Simulation summary

Within rSCAN, Ba4CuAuAs2 [P4/mmm, no. 123] is found to have a mean electron mass of 0.16 electron masses.

LaAg2Si2 [I4/mmm, no. 139] was studied in LAK, where its density of states within about 0.2 eV of the Fermi level equals 0.239 states/eV per atom.

Within r2SCAN+rVV10, Pt2Cu2Al [R-3m] is found to have an energy of formation of -0.14 eV per atom.

Within SCAN, Ni2Cu4Al9 [P-3m1, no. 164] (at 20 GPa) is found to have a density of states within about 0.4 eV of the Fermi level of 0.199 states/eV per atom.

C14H12F12I2N2 [P-1] was studied in r2SCAN+D3(BJ), where its volume equals 11.8 Å³ per atom. Experimentally, it has a volume of 12.08 Å³/atom (90 K, diffraction).

Within AM05+SOC, B2 nickel monoaluminide is found to have a volume of 11.7 Å³ per atom. Experimentally, it has a volume of 11.96 Å³/atom (diffraction).

Ca2NiN2 [C2/m, no. 12] (+0.5% uniaxial strain along [010]) was studied in PET-OMAD-S (machine-learned potential), where its volume equals 14.7 Å³ per atom. Experiment gives unstrained Ca2NiN2 (I4/mmm) a volume of 15.56 Å³/atom (297 K, diffraction).

BaVI4 [P2/m, no. 10] (spins parallel) was studied in TPSSh, where its net moment equals 0.50 μB per atom.

Pb2CdSnTe4 [F222, no. 22] was studied in HSE06 (remark: doubtful: it includes the strain energy of another functional's geometry), where its energy relative to the I4/mmm order equals -8.575 meV/atom.

Within HSE06, Ca2TaO3 [C2/m] (remark: doubtful: a missing or small moment may come from starting with too little spin, or none) is found to have a calculated band gap of 0.00 eV.

Al6N3As2Sb [Cm, no. 8] was studied in r²SCAN, where its volume equals 16.4 Å³ per atom.

Within PET-MAD-S 1.6 (machine-learned potential), In2O3 [C2/m] is found to have a volume of 12.2 Å³ per atom. As measured, In2O3 (R-3c) has a volume of 12.61 Å³/atom (diffraction).